DFT results

1. CrB-type ZrAl (Cmcm): r²SCAN (remark: without LO-TO splitting) highest phonon wavenumber at q = 0 (without LO–TO splitting) 396 cm-1
2. CaInPdRu (F-43m): r²SCAN (remark: without LO-TO splitting) highest phonon wavenumber at q = 0 (without LO–TO splitting) 226 cm-1
3. Ag2SrZn2 (I4/mmm): SevenNet-l3i5 (machine-learned potential) (remark: doubtful: it relaxed to a cell whose proportions differ from the given one's by over 8%; without LO-TO splitting) highest phonon wavenumber at q = 0 (without LO–TO splitting) 163 cm-1
4. NiSbY (P63/mmc), in the unit cell of YNiAs: PET-OMat-S (machine-learned potential) (remark: without LO-TO splitting) highest phonon wavenumber at q = 0 (without LO–TO splitting) 326 cm-1
5. AuLiMgTi (F-43m): GGA-PBEsol (remark: without LO-TO splitting) highest phonon wavenumber at q = 0 (without LO–TO splitting) 388 cm-1
6. SeV3 (Pm-3n): GGA-PBEsol (remark: without LO-TO splitting) highest phonon wavenumber at q = 0 (without LO–TO splitting) 324 cm-1
7. CsNaTe (P-6m2): HSE (remark: without LO-TO splitting) highest phonon wavenumber at q = 0 (without LO–TO splitting) 181 cm-1
8. AlCuSe4Sn (I-4): r²SCAN (remark: without LO-TO splitting) highest phonon wavenumber at q = 0 (without LO–TO splitting) 348 cm-1
9. Au4H4SeS3 (Cm): r2SCAN+D3(BJ) (remark: without LO-TO splitting) highest phonon wavenumber at q = 0 (without LO–TO splitting) 2513 cm-1
10. K2Mg2SnTe4 (C2/m), in the unit cell of Tl2SnMg2Te4: GGA-PBEsol (remark: without LO-TO splitting) highest phonon wavenumber at q = 0 (without LO–TO splitting) 300 cm-1
11. Ta2CoAl3 (R-3m), +1% uniaxial strain along [11-20], other dimensions held: EAM (force field) (remark: doubtful: it relaxed to a cell whose proportions differ from the given one's by over 8%; without LO-TO splitting) highest phonon wavenumber at q = 0 (without LO–TO splitting) 446 cm-1
12. Cr3Si-type Nb3Sb, under 2 GPa pressure: PET-OMAD-S (machine-learned potential) (remark: without LO-TO splitting) highest phonon wavenumber at q = 0 (without LO–TO splitting) 239 cm-1; vs experimental value: Nb3Sb (Pm-3n) at ambient pressure: highest zone-centre phonon = 257 cm⁻¹ (single crystal, 283 K, Raman scattering)
13. 3R-WS2 (R3m), -2.4% uniaxial strain along [1-100], other dimensions held: HSE06+D3 (remark: without LO-TO splitting) highest phonon wavenumber at q = 0 (without LO–TO splitting) 463 cm-1; vs experimental value: WS2 (P63/mmc): highest zone-centre phonon = 438 cm⁻¹ (at 300 K, by infrared reflectance, on a pressed pellet)
14. Heusler AlNbRu2, [111] axis strained uniaxially by +1.5%: HSE (remark: without LO-TO splitting) highest phonon wavenumber at q = 0 (without LO–TO splitting) 314 cm-1
15. MgCd4SSe4 (Imm2): PET-OMAD-S (machine-learned potential) (remark: without LO-TO splitting) highest phonon wavenumber at q = 0 (without LO–TO splitting) 324 cm-1
16. CHfN3V3 (I4mm): MACE-MPA-0 (machine-learned potential) (remark: without LO-TO splitting) highest phonon wavenumber at q = 0 (without LO–TO splitting) 654 cm-1
17. CdHf2Mg2O8Zn (Imm2), in the unit cell of Mg2ZnCdPt2O8: HSE (remark: without LO-TO splitting) highest phonon wavenumber at q = 0 (without LO–TO splitting) 749 cm-1
18. AuSb2Sn (Cmmm): HSE (remark: without LO-TO splitting) highest phonon wavenumber at q = 0 (without LO–TO splitting) 136 cm-1
19. P2ScZr (R-3m): PET-OMAD-S (machine-learned potential) (remark: without LO-TO splitting) highest phonon wavenumber at q = 0 (without LO–TO splitting) 356 cm-1
20. CoPt3 (C2/m), +2.4% biaxial strain in the (001) plane: HSE (remark: without LO-TO splitting) highest phonon wavenumber at q = 0 (without LO–TO splitting) 206 cm-1
21. Ag3VTe4 (P-43m): r²SCAN (remark: without LO-TO splitting) highest phonon wavenumber at q = 0 (without LO–TO splitting) 259 cm-1
22. thortveitite-type cobalt pyrophosphate: GGA-PBEsol (remark: without LO-TO splitting) highest phonon wavenumber at q = 0 (without LO–TO splitting) 1132 cm-1
23. CaK2S4Zr (P2/m): GGA-PBEsol (remark: without LO-TO splitting) highest phonon wavenumber at q = 0 (without LO–TO splitting) 305 cm-1
24. SrRuIrSe6 (P312): PET-OMat-S (machine-learned potential) (remark: without LO-TO splitting) highest phonon wavenumber at q = 0 (without LO–TO splitting) 207 cm-1
25. NaHSe (sodium hydrogen selenide) (P21/m): PET-OMAD-S (machine-learned potential) (remark: without LO-TO splitting) highest phonon wavenumber at q = 0 (without LO–TO splitting) 2201 cm-1
26. Pb2SSe2Sn2Te (Cm), ε_biax = +2% in the (001) plane: GGA-PBEsol (remark: doubtful: differences from other cells or methods may come from unequal k-meshes, smearings or other settings; without LO-TO splitting) highest phonon wavenumber at q = 0 (without LO–TO splitting) 166 cm-1
27. 4H-tin disulfide (P63mc): rVV10 (remark: without LO-TO splitting) highest phonon wavenumber at q = 0 (without LO–TO splitting) 330 cm-1; vs experimental value: SnS2 (P-3m1): highest zone-centre phonon = 339 cm⁻¹ (single crystal, room-temperature far-infrared reflectivity)
28. P (phosphorus) (R-3m): PBEsol+D3(BJ) (remark: without LO-TO splitting) highest phonon wavenumber at q = 0 (without LO–TO splitting) 578 cm-1; vs experimental value: P (orthorhombic A17 black phosphorus, Cmce): highest zone-centre phonon = 467 cm⁻¹ (Raman)
29. InS4Sb (P2/m), [010] axis strained uniaxially by -0.5%: rVV10 (remark: without LO-TO splitting) highest phonon wavenumber at q = 0 (without LO–TO splitting) 311 cm-1
30. Ag2CaIn (P4/mmm): GGA-PBEsol (remark: without LO-TO splitting) highest phonon wavenumber at q = 0 (without LO–TO splitting) 201 cm-1
31. RbAgO2 (Pmmm): GGA-PBEsol (remark: without LO-TO splitting) highest phonon wavenumber at q = 0 (without LO–TO splitting) 569 cm-1
32. Mo3Nb2Ta (P4mm): GGA-PBEsol (remark: without LO-TO splitting) highest phonon wavenumber at q = 0 (without LO–TO splitting) 255 cm-1